Calculated properties

compound	symmetry	system	experiment	functional	remark	result
CuAgIn2Se2Te2	P1	+0.75% shear strain between [010] and [100]	-	PBEsol	-	lowest optical phonon at the zone centre (negative if imaginary) 40.10 cm⁻¹
tetragonal perovskite KNbO$_3$	-	uniaxial strain ε = +2% along [001]	unstrained KNbO3 (P4mm): volume 12.98 Å³/atom (diffraction)	LDA	-	volume 12.6 Å³/atom
tetragonal Au$_5$Pt$_3$	No. 123	-	-	r²SCAN	-	lowest optical phonon at the zone centre (negative if imaginary) 28.15 cm⁻¹
hexagonal CaCdAsH	No. 186	-	-	LDA	-	mean electron effective mass 0.18 m_e
rhombohedral Hf$_2$Mo$_3$Pt	No. 166	-	-	PBEsol	-	elastic constant C33 357.6 GPa; elastic constant C44 71.13 GPa; Poisson's ratio (Hill average) 0.347; longitudinal speed of sound in a polycrystal 4.856 km/s; transverse speed of sound in a polycrystal 2.351 km/s; elastic Debye temperature 304.3 K
trigonal Nb$_2$C	No. 164	uniaxial strain ε = -1.2% along [0001]	unstrained Nb2C (Mo2C type, P-3m1): density 7.85 g/cm³ (x-ray); unstrained Nb2C (Mo2C type, pseudohexagonal, P-3m1): a = 3.128, c = 4.974 Å	r²SCAN	-	lattice constant a 3.141 Å; lattice constant c 4.923 Å; density 7.808 g/cm³; mean distance to the nearest neighbour 2.195 Å; shortest distance from C to its first shell of neighbours 2.195 Å; longest distance from C to its first shell of neighbours 2.195 Å
cubic NbRu$_3$B	No. 221	-	-	SevenNet-l3i5 (machine-learned potential)	-	longitudinal speed of sound in a polycrystal 6.056 km/s; transverse speed of sound in a polycrystal 2.547 km/s; elastic Debye temperature 360.4 K
orthorhombic TiMoGe	No. 25	-	-	PBEsol	doubtful	Drude plasma energy (mean over directions) 1.906 eV
monoclinic Pb$_3$Sn$_3$Se$_2$Te$_4$	No. 12	+3% biaxial strain in (010), no Poisson relaxation	-	r²SCAN	without LO-TO splitting	highest zone-center phonon frequency 135 cm-1
Li2Ga2SeTe3	C2	-	-	PBEsol	-	static dielectric constant 9.9
orthorhombic SrAl$_2$Te$_2$Se$_2$	No. 30	-	-	PBE0	-	calculated band gap 3.63 eV
orthorhombic BaPdGe$_3$	No. 42	-	-	HISS	-	volume 21.5 Å³/atom
orthorhombic BeZnSe$_2$	No. 26	-	-	PBEsol	-	lowest optical phonon at the zone centre (negative if imaginary) 60.01 cm⁻¹; mean lattice thermal conductivity at 300 K 18.55 W/(m K); mean lattice thermal conductivity at 300 K with a single isotope of each element 20.17 W/(m K)
tetragonal Ti$_2$FeH$_2$	No. 139	-	-	OFR2	-	density of states within about 0.2 eV of the Fermi level 0.253 states/eV per atom
monoclinic Mg$_8$NiRh$_3$	No. 12	-	-	r²SCAN	-	mean distance from Rh to its 8 nearest neighbours 2.657 Å; mean distance from Ni to its 8 nearest neighbours 2.654 Å
orthorhombic CsInBr$_3$	No. 44	-	-	SevenNet-0 (machine-learned potential)	-	shear modulus (Hill average) 1.93 GPa; Young's modulus (Hill average) 5.04 GPa; Poisson's ratio (Hill average) 0.305; longitudinal speed of sound in a polycrystal 1.436 km/s; transverse speed of sound in a polycrystal 0.760 km/s; elastic Debye temperature 69.38 K